Simulation summary

hexagonal MgLa2P2Te [P-6m2]; PBE; calculated density 3.954 g/cm3; average nearest-neighbour interatomic distance 2.718 Å; unit-cell parameter a 4.565 Å; cell length c 11.44 Å; ⟨d⟩ from the Mg site to its 2 NNs 2.375 Å
hexagonal TaMn6Al3As3 [P-6m2]; PET-OMat-S (machine-learned potential); lowest optical phonon frequency at Γ (imaginary shown as negative) 77.76 cm-1
rhombohedral CuZn [R-3m]; vdW-DF-cx; density of states within about 0.2 eV of the Fermi energy 0.273 states/eV per atom
WMoTe4 [P-6m2], at 4.5 GPa; rev-vdW-DF2 (remark: doubtful); direction-averaged hole mass mh (harmonic mean) 4.015 m_e
monoclinic ordered Si0.875Ge0.125 [Cm]; GFN1-xTB (tight binding); calculated minimum direct band gap 0.552 eV
Y2Co2O3S3 [P-4m2]; PBEsol; formation enthalpy -1.52 eV per atom
tetragonal Ga3SbAs2 [I-4m2]; PBEsol; lowest optical phonon frequency at Γ (imaginary shown as negative) 57.77 cm-1
sulvanite Cu3NbSe4 [P-43m]; PET-OMAD-S (machine-learned potential); formation enthalpy -0.49 eV per atom
Be2Cd2SeTe3 [R3m]; PBE (remark: doubtful); static relative permittivity 10.8
trigonal MgZn2O3 [P3m1], P3m1 atomic arrangement with 33% mixed pairs; PBE; energy relative to the P3m1 ordering with 17% unlike pairs -2.441 meV/atom
hexagonal Mo3InSe3 [P63/m], -2% isotropic strain within the (0001) plane; PET-OMat-S (machine-learned potential); mean atomic volume 22.1 Å³ per atom
tetragonal YNi2B2C [I4/mmm], under 6 GPa pressure; PBE; density of states within about 0.2 eV of the Fermi energy 0.458 states/eV per atom; isotropically averaged Drude plasma energy 4.580 eV; Drude plasma frequency for light polarized in the basal plane 4.806 eV; Drude plasma energy ħω_p along the c axis 4.090 eV; direction-averaged resistivity scaling figure of merit (ρ0λ) 10.22 10⁻¹⁶ Ω m²; ab-plane ρ × λ 9.313 10⁻¹⁶ Ω m²; vs expt.: YNi2B2C (I4/mmm) at ambient pressure: plasma energy 4.25 eV (by reflectance and electron energy loss), plasma energy 4.25 eV (reflectance and EELS)
orthorhombic GdYGe2 [Amm2], -0.5% isotropic strain within the (100) plane; PBEsol; net spin moment 1.80 μ_B/atom
tetragonal ordered Sn0.25Si0.25Ge0.5 [P-4m2], -1% axial strain in the [100] direction; GFN1-xTB (tight binding); mean atomic volume 25.2 Å³ per atom
orthorhombic ordered Hf0.75Ti0.25O2 [Pmm2]; LDA; calculated energy gap 2.51 eV
tetragonal ordered MnGa0.5Al0.5Ge [P4mm]; PBEsol; mean atomic volume 14.5 Å³ per atom
LuFeO3 [P63cm], -2.4% uniaxial strain along [0001], other dimensions held; PBE; net spin moment 0.80 μ_B/atom; vs expt.: unstrained LuFeO3 (orthoferrite, Pnma): saturation moment per atom 0.0108 μB (in a saturating field, weak ferromagnetic moment of canted antiferromagnet)
TiSn2S5Se [P3m1], +0.75% uniaxial strain along [0001]; rev-vdW-DF2 (remark: doubtful: the gap is so narrow that the bands may be crossed or inverted); calculated minimum direct band gap 0.249 eV
K2CuSbCl6 [Fm-3m]; r2SCAN; mean atomic volume 26.7 Å³ per atom
CuIn2Sn2 [C2/c], +1% biaxial strain in the (100) plane; PBEsol; maximum distance from Sn to its first-shell neighbors 2.726 Å; lattice strain Δd/d0 of the (100) planes -0.727 %
tetragonal GeCuPF [P4/mmm]; PBE; formation enthalpy -0.54 eV per atom
hexagonal NaPt3Al [P6/mmm], -2% axial strain in the [0001] direction; PBE; calculated energy gap 0.00 eV
orthorhombic Li4TeSeO8 [Amm2]; PBEsol; calculated minimum direct band gap 2.517 eV
ZrSi [Cmcm]; PBEsol; calculated density 4.933 g/cm3; average nearest-neighbour interatomic distance 2.727 Å; unit-cell parameter a 3.687 Å; unit cell dimension b 6.393 Å; cell length c 6.814 Å; ⟨d⟩ from the Zr site to its 6 NNs 2.727 Å; vs expt.: a = 3.764, b = 9.917, c = 3.748 Å (diffraction, on the paper's own axes); ZrSi (FeB type, Pnma): density 5.65 g/cm³ (x-ray)
orthorhombic ordered W0.5Mo0.5 [Cmmm], (010) biaxial strain, ε∥ = +2%, ε⊥ = 0; PET-OMat-S (machine-learned potential); strain energy 23.47 meV/atom; direction-averaged in-plane stress σip (positive for tension) 11.20 GPa
monoclinic Mg2CdCaO4 [Cm]; r2SCAN; direction-averaged hole mass mh (harmonic mean) 2.541 m_e
cubic ordered Sc0.75In0.25N [P-43m]; PBE; calculated energy gap 2.19 eV
monoclinic NaAuH2O2 [Pm], under 8 GPa pressure; PBEsol; unit-cell parameter a 3.577 Å; unit cell dimension b 3.073 Å; cell length c 5.322 Å; calculated density 7.470 g/cm3; average nearest-neighbour interatomic distance 1.393 Å; smallest first-neighbour distance of oxygen 0.994 Å
rhombohedral GeSi5C5Sn [R3], +1% isotropic strain within the (0001) plane; RPBE; calculated minimum direct band gap 2.047 eV
tetragonal TiMoIr3Co3 [P-4m2]; MACE-MPA-0 (machine-learned potential); bulk modulus B0 269 GPa
tetragonal WTiO4 [P-421m], (001) biaxial strain, ε∥ = +4.5%, ε⊥ = 0; PBEsol (remark: doubtful: the average over energy may be far from the value at the Fermi level itself, and can even change the other way); density of states within about 0.4 eV of the Fermi energy 0.491 states/eV per atom
monoclinic Sn6SeTe5 [P2/m]; LDA (remark: doubtful: it includes the strain energy of another functional's geometry); formation enthalpy -0.27 eV per atom